Computed values

Mo4S5Se3 [Pm], Pm order with 35% unlike pairs | PBE+D3(BJ) | density 5.957 g/cm³ | mean distance to the nearest neighbour 2.431 Å | lattice constant a 5.530 Å | lattice constant b 3.194 Å | lattice constant c 12.33 Å | β of the conventional cell 90.01 °
Ga5P2As3 [R3m] | PBE | mean electron mass 0.04 m_e
B6N5P [Cm], -1.2% biaxial strain in the (001) plane | PBE | mean electron mass 0.45 m_e
CaHfAl5Sb5 [Cm] | PBE | density of states within about 0.4 eV of the Fermi level 0.421 states/eV per atom
CuS [Fm-3m] | rSCAN | volume 14.4 Å³/atom; vs measured: CuS (P63/mmc): volume 16.97 Å³/atom (diffraction)
ReO3-type WO3, -3% [110] uniaxial strain, lateral dimensions fixed | PBEsol | mean distance to the nearest neighbour 1.879 Å | shortest distance from O to its first shell of neighbours 1.872 Å | longest distance from O to its first shell of neighbours 1.901 Å
RbCu4Te3 [P4/mmm], +4.5% biaxial strain in the (001) plane, other dimensions held | PET-MAD-S 1.6 (machine-learned potential) | energy relative to the unstrained cell 22.41 meV/atom | mean in-plane stress, positive in tension 2.941 GPa
W4MoN5 [P-6m2], [0001] axis strained uniaxially by -1% | SCAN | density of states within about 0.2 eV of the Fermi level 0.522 states/eV per atom
GaSe, sheet | PBEsol | electron affinity 3.78 eV
cubic PbTiO3, starting from the Pm-3m structure | LDA | calculated smallest direct gap 1.518 eV
Ag3Cu3SnSb [Pmm2], at p = 8 GPa | PBEsol | lattice constant a 4.397 Å | lattice constant b 5.674 Å | lattice constant c 4.936 Å | density 10.18 g/cm³ | mean distance to the nearest neighbour 2.724 Å | shortest distance from Ag to its first shell of neighbours 2.705 Å
Li2WCo3O8 [Cc] | PBE+U | net moment 0.00 μB/atom
Sr2HfMnO6 [P4/mmm] | PBEsol (remark: not the ground state) | energy of formation -2.89 eV/atom
LiNa2CuTe2 [P-6m2] | PBEsol | energy of formation -0.67 eV/atom
ZnS [P3m1], -3.6% uniaxial strain along [0001] | HSE06@PBE | calculated band gap 3.32 eV; vs measured: unstrained ZnS (phase not stated): band gap 3.6 eV (bulk)
Ag2Cu3NiSn2 [Amm2], biaxially strained by -1% in the (001) plane | PBEsol | lattice constant a 4.326 Å | lattice constant b 5.455 Å | lattice constant c 10.18 Å | density 9.711 g/cm³ | mean distance to the nearest neighbour 2.643 Å | shortest distance from Ni to its first shell of neighbours 2.635 Å